DFT results

r2SCAN+U run on GdTiO3 [Pnma], neutral O vacancy, O-rich finished: formation enthalpy = 6.70 eV
the study of adsorption in HSE06+D4 (starting from r2SCAN's structures) run on ordered Hf0.25Zr0.75 [P63/mmc, no. 194], (20-21) surface finished: HSE06+D4 adsorption energy of hydrogen = -1.28 eV
r2SCAN+rVV10 run on Ti4SiC2 [Cmcm], (023) surface finished: work function φ = 3.82 eV
r2SCAN+rVV10 run on thorium tetraboride (ThB4) [P4/mbm, no. 127] finished: shear modulus μ = 190 GPa, elastic modulus (E) = 437 GPa [experiment: Young's modulus 148 GPa (ThB4 type)]
r2SCAN run on clinopyroxene magnesium metagermanate [C2/c, no. 15] finished: mean atomic volume = 10.9 A^3/atom [experiment: volume 10.88 Å³/atom (293 K, diffraction)]
HSE06 run on CuPt-ordered GaAlAs2 [R3m] finished: computed smallest valence-to-conduction band separation at the same k-point = 1.72 eV, computed SOC-corrected band gap = 1.61 eV
HSE06 run on matlockite-type BaBrF [P4/nmm] finished: computed energy gap = 6.06 eV [experiment: optical gap 7.6 eV (excitation spectrum threshold)]
r2SCAN run on La2Cu3 [Cmcm], (010) surface finished: specific surface energy = 0.62 J/m2